First-principles data

LaFeO3 (R-3c), started as R-3c
functional: PBEsol
net magnetic moment μ: 0.6 Bohr magnetons per atom
experimental value: LaFeO3 (orthorhombic perovskite, Pnma): saturation moment per atom = 0.0088 μB (single crystal, in a saturating field, weak ferromagnetic moment of canted antiferromagnet, bulk)

Mn-Cu-Cd-Al compound Mn₃Cu₃CdAl₅ (P4mm)
functional: PBE
net magnetic moment μ: 0.6 Bohr magnetons per atom

Sn2SSe (Pmm2), -1% uniaxial strain along [010]
functional: PBEsol
maximum first-shell S–neighbour separation r_max: 3.088 Å
mean transverse normal strain: 0.079 %

cesium mercury antimonide CsHgSb (P6₃/mmc)
functional: LDA
minimum optical phonon frequency ω_min at the Γ point (imaginary modes negative): 24.80 cm^-1

Sb4Se3Te3, sheet
functional: HSE06@PBE
remark: doubtful
VBM depth below vacuum: 5.1 eV

tantalum pentoxide (Ta₂O₅) (Cmmm)
functional: r2SCAN
formation energy from the elements: -3.1 eV/atom
experimental value: Ta2O5 (phase not stated): formation enthalpy = -486 kcal/mol, or -3.011 eV/atom (298 K)

barium zirconium titanium oxide Ba₃ZrTi₂O₉ (P4/mmm), -3.6% biaxial strain in the (001) plane
functional: PBEsol
lattice parameter along the a axis: 3.913 Å
c-axis length: 12.37 Å
D_calc: 6.511 g/cm^3
mean nearest-neighbor separation: 2.126 Å
shortest Ti–neighbor distance in the first coordination shell: 1.957 Å
maximum first-shell Ti–neighbour separation r_max: 2.014 Å

monoclinic zirconia
functional: MACE-MPA-0 (machine-learned potential)
atomic volume: 12 Å³ per atom
experimental value: volume = 11.73 Å³/atom (298 K, diffraction)

mercurous chloride (HgCl) (I4₁/amd)
functional: PBEsol
remark: doubtful
atomic volume: 25 Å³ per atom
experimental value: HgCl (I4/mmm): volume = 27.35 Å³/atom (diffraction)

Ru-Co-Al compound Ru₅Co₃Al₈ (Pmmm), +3.38% shear strain between [010] and [001]
functional: optB88-vdW
DOS near E_F (about ±0.4 eV): 0.592 states/eV per atom

chromium hafnium silicide Cr₂HfSi₂ (Pbcm)
functional: PBE
net magnetic moment μ: 0.2 Bohr magnetons per atom

Hf-Ni-Ga compound HfNi₁₂Ga₃ (P4/mmm)
functional: PBE
net magnetic moment μ: 0.0 Bohr magnetons per atom